Calculated properties

| Compound | Symmetry | Case | Method | Remark | Result | experiment |
|---|---|---|---|---|---|---|
| MgZnSe2 | P3m1 | - | GGA-PBE | - | C13 31.92 GPa; C33 89.95 GPa; C44 16.49 GPa; ν (Hill average) 0.327; vL (polycrystal) 4.329 km/s; transverse sound velocity vt of the polycrystalline aggregate 2.197 km/s | - |
| cubic ReO3 | - | uniaxial [001] strain of -1% | GGA-PBEsol | doubtful | N(E) within ~0.2 eV of EF 0.218 states/eV per atom | - |
| MoP | P4/nmm, #129 | - | GGA-PBEsol | - | V/N 13.5 Å³ per atom | MoP (P-6m2): volume 14.35 Å³/atom (diffraction) |
| Zn6CdO7 | Imm2, #44 | (010) biaxial strain, ε = +0.8% | MACE-MPA-0 (machine-learned potential) | - | strain energy 0.955 meV atom⁻¹; avg. in-plane stress (+ = tension) 1.472 GPa | - |